DFT results

Formula	Space group	Functional	V/N [Å³ per atom]	measured
KAuSn3	I4mm	DFT (r2SCAN)	28.3	-
Y4AsPS2	P2/m	DFT (r2SCAN)	22.5	-
RbKLi2S2	P4mm	DFT (r2SCAN)	22.7	-
hexagonal Hf-Ti compound Hf5Ti	P-62m	DFT (r2SCAN)	21.5	-
trigonal thallium plutonium oxide TlPu2O6	P312	r²SCAN+U	14.8	-
hexagonal rubidium molybdenum sulfide RbMo3S3	P63/m	DFT (r2SCAN)	22.6	-
monoclinic zirconium molybdenum oxide ZrMoO4	C2/m	r²SCAN+U	12.3	-
C5H4ClN3O2	Pnma	r²SCAN+rVV10	10.3	volume 11.15 Å³/atom (296 K, diffraction)
Rb4OF2	Pbam	r²SCAN+rVV10	23.7	-
orthorhombic AmP2O7	Pca21	DFT (r2SCAN)	15.7	-
orthorhombic Rh-Ir-Zn compound Rh4IrZn	Pmmm	DFT (r2SCAN)	13.8	-
trigonal Ta4Au2CN	P-3m1	DFT (r2SCAN)	14.6	-
tetragonal iron aluminate	I41/amd	r²SCAN+U	9.7	FeAl2O4 (Fd-3m): volume 9.69 Å³/atom (diffraction)
monoclinic barium cerium(IV) phosphate	C2/c	DFT (r2SCAN)	13.2	-
orthorhombic La-Co-Bi compound La7Co2Bi3	Cmmm	r²SCAN+rVV10	29.9	-
NiRhCu14	Amm2	DFT (r2SCAN)	11.6	-
tetragonal Sr-Sc-Pd-Ga compound Sr2ScPd4Ga3	P-4m2	DFT (r2SCAN)	20.6	-
monoclinic K3SiH7	C2/m	DFT (r2SCAN)	14.7	-
orthorhombic scandium nickel germanide ScNi2Ge	Cmcm	DFT (r2SCAN)	14.1	-
BaMgGa2Si	Imm2	DFT (r2SCAN)	23.0	-
double perovskite Sr2NiTeO6	C2/m	r²SCAN+U	12.4	volume 12.33 Å³/atom (diffraction)
trigonal bismuth nickel telluride BiNiTe	P3m1	r²SCAN+rVV10	23.6	-
monoclinic Ba-Sr-Ag compound Ba2Sr2Ag3	C2/m	DFT (r2SCAN)	41.4	-
Li3Tl3MgCl8	R-3m	r²SCAN+rVV10	23.9	-
Nb2Ru3Ga	Cmmm	DFT (r2SCAN)	15.0	-
FrTlS	Pnma	r²SCAN+rVV10	36.3	-
monoclinic scandium tungsten nitride ScWN3	P21/m	DFT (r2SCAN)	13.5	-
monoclinic Sc2Fe2Ge2C	C2/m	DFT (r2SCAN)	14.8	-
monoclinic sodium manganese zirconium telluride Na2MnZr2Te6	C2/m	r²SCAN+rVV10	30.1	-
orthorhombic Ba-Zn-Sn compound Ba2ZnSn3	Fmmm	DFT (r2SCAN)	33.6	-
monoclinic Cs2Nb3O5Cl7	C2/c	r²SCAN+rVV10	23.4	-
tetragonal Sr-Ca compound SrCa	P4/mmm	DFT (r2SCAN)	49.6	-